{"compound": "W4SeS7", "system": "sheet", "method": "HSE06@PBE", "remark": "doubtful", "EA [eV]": 3.43}
{"compound": "Nb3Ag", "space_group": "P2/m", "system": "neutral Ag-on-Nb antisite (site 1 of 2), 32-atom cell", "method": "r2SCAN", "average nearest-neighbor outward relaxation at the defect site [Å]": 0.017, "largest displacement magnitude among host-lattice atoms [Å]": 0.118}
{"compound": "rhombohedral CdI2", "space_group": "R3m", "system": "freestanding sheet, 3-layer", "method": "LDA", "EA [eV]": 4.34}
{"compound": "B2 ZrRu", "space_group": "Pm-3m", "system": "(110) surface, 4.6 Å film", "method": "PBE", "remark": "doubtful: it includes the strain energy of another functional's geometry", "specific surface energy [J m-2]": 1.91}
{"compound": "wurtzite CGe", "space_group": "P63mc", "system": "(10-10) face, 14.0 Å layer with hydrogen surface passivation", "method": "PBEsol", "slab thickness between the outermost non-H nuclei [Å]": 12.09, "smallest separation between two non-hydrogen atoms [Å]": 1.968}
{"compound": "hexagonal C2NbTa", "space_group": "P-6m2", "system": "(11-20) face, film thickness 6.1 Å", "method": "PBE", "work function φ [eV]": 3.34}
{"compound": "PdCd3", "space_group": "Pm-3m", "system": "neutral Pd interstitial, 32-atom cell", "method": "PBEsol", "largest displacement magnitude among host-lattice atoms [Å]": 1.180}
{"compound": "YNbSi4", "space_group": "Amm2", "system": "neutral Y vacancy, 30-atom cell", "method": "PBE", "electronic density of states near the Fermi level (within about 0.4 eV) [states/eV per atom]": 0.329}
{"compound": "cubic HfSiV2", "space_group": "Fm-3m", "system": "(110) face, film thickness 4.3 Å", "method": "PBEsol", "remark": "doubtful", "work function φ [eV]": 4.15}
{"compound": "graphite (C)", "space_group": "P63/mmc", "system": "Li_C (site 1 of 2), dopant: Li, 3.57%", "method": "r2SCAN+rVV10", "remark": "doubtful: the cell's symmetry or starting geometry may have kept it from a lower structure", "unit-cell parameter a [Å]": 2.502, "lattice parameter c [Å]": 6.681, "average nearest-neighbor distance at the 3-coordinate dopant site [Å]": 1.705, "volume change per atom [%]": 3.779}
{"compound": "CdI2-type HfS2", "system": "freestanding sheet, 3-layer", "method": "HSE06@PBE", "calculated Eg [eV]": 2.02, "experimental value": "bulk HfS2 (P-3m1): band gap = 1.7 eV"}
{"compound": "tetragonal CdMgTe2", "space_group": "P-4m2", "system": "Ag_Mg, site fraction 1/8", "method": "PBEsol", "unit-cell parameter a [Å]": 4.572, "lattice parameter c [Å]": 6.432, "average nearest-neighbor distance at the 4-coordinate dopant site [Å]": 2.733, "volume change per atom [%]": -0.644}
{"compound": "trigonal CdMgO3Zn", "space_group": "P3m1", "system": "neutral Zn_Mg (site 1 of 2), 36-atom simulation cell", "method": "PBEsol", "average nearest-neighbor outward relaxation at the defect site [Å]": 0.010, "largest displacement magnitude among host-lattice atoms [Å]": 0.028}
{"compound": "rhombohedral Cu3Ni2", "space_group": "R-3m", "method": "r2SCAN", "remark": "doubtful", "largest on-site spin moment [μ_B]": 0.368}
{"compound": "monoclinic AlAs3GaIn3N2", "space_group": "Cm", "system": "(010) face, film thickness 7.8 Å", "method": "PBE+D3", "remark": "doubtful: it includes the strain energy of another functional's geometry", "specific surface energy [J m-2]": 0.61}
{"compound": "trigonal C3GeSi3Sn", "space_group": "P3m1", "system": "neutral Vac_C (next to 4 Si), 32-atom simulation cell", "method": "PBEsol", "electronic density of states near the Fermi level (within about 0.4 eV) [states/eV per atom]": 0.170}
{"compound": "mullite-type Al4Bi2O9", "system": "Cd_Bi, site fraction 1/4", "method": "r2SCAN", "substitution energy E_sub [eV]": 2.53}
{"compound": "R8 Si", "system": "Ga_Si (site 1 of 2), site fraction 1/32", "method": "LDA", "calculated E_LUMO − E_HOMO [eV]": 0.000}
{"compound": "GeSi3", "space_group": "R-3m", "system": "neutral Ge vacancy, 32-atom cell, Ge-rich", "method": "LDA", "remark": "doubtful: it includes the strain energy of another functional's geometry", "formation enthalpy [eV]": 3.52}
{"compound": "monoclinic Be2CdSe4Zn", "space_group": "Cm", "method": "r2SCAN", "E_f [eV/atom]": -0.82}
{"compound": "monoclinic Pt3S3Se2Te", "space_group": "Cm", "system": "In_Pt (next to 3 S, 1 Se and 2 Te), site fraction 1/9", "method": "rev-vdW-DF2", "substitution energy E_sub [eV]": 0.23}
{"compound": "Sn3Ge3Si2", "space_group": "P3m1", "system": "neutral Si interstitial, 32-atom cell", "method": "PBE", "largest displacement magnitude among host-lattice atoms [Å]": 2.496}
{"compound": "orthorhombic GeMoSi", "space_group": "Fdd2", "system": "(010) face, film thickness 11.0 Å", "method": "r2SCAN", "work function φ [eV]": 4.31}
{"compound": "rhombohedral S3SiZn", "space_group": "R3m", "system": "freestanding sheet, 1-layer", "method": "PBE+D3(BJ)", "energy of cleavage [J m-2]": 0.44}
{"compound": "tetragonal CsF2H", "space_group": "I4/mcm", "method": "LDA", "E_f [eV/atom]": -2.52, "experimental value": "formation enthalpy = -923.9 kJ/mol (298.15 K, evaluated thermochemical table)"}
{"compound": "monoclinic Al2As3GaIn3P3", "space_group": "Cm", "method": "RPBE", "remark": "doubtful: it includes the strain energy of another functional's geometry", "energy relative to the composition-weighted average of InAlPAs and InGaPAs in their R3m forms [meV atom⁻¹]": 1.350}
{"compound": "trigonal AsIn2P", "space_group": "P3m1", "system": "(11-20) face, film thickness 8.4 Å", "method": "r2SCAN+D3(BJ)", "remark": "doubtful: it includes the strain energy of another functional's geometry", "specific surface energy [J m-2]": 0.68}
{"compound": "WMoN2", "space_group": "P-3m1", "system": "(10-10) surface, 7.3 Å film", "method": "PET-OMAD-S (machine-learned potential)", "specific surface energy [J m-2]": 2.14}
{"compound": "monoclinic CrMoN4W2", "space_group": "Cm", "system": "C_N (next to 3 Cr and 3 W), site fraction 1/12", "method": "optB88-vdW", "electronic density of states near the Fermi level (within about 0.4 eV) [states/eV per atom]": 0.559, "spin polarization ratio near the Fermi energy [%]": 11.80, "largest on-site spin moment [μ_B]": 1.042}
{"compound": "3R-MoSe2", "system": "freestanding sheet, 4-layer", "method": "HSE06@PBE", "calculated Eg [eV]": 1.27, "experimental value": "MoSe2 (3-layer polytype, R3m): optical gap = 1.4 eV (nanostructure, 2 layers, 4 K, photoluminescence)"}
{"compound": "rhombohedral AsBrCuGa", "space_group": "R3m", "system": "(11-20) face, film thickness 8.1 Å", "method": "BLYP", "EA [eV]": 3.69}
{"compound": "cubic PdSe2", "system": "Bi_Se, dopant: Bi, 12.5%", "method": "rVV10", "electronic density of states near the Fermi level (within about 0.4 eV) [states/eV per atom]": 0.565}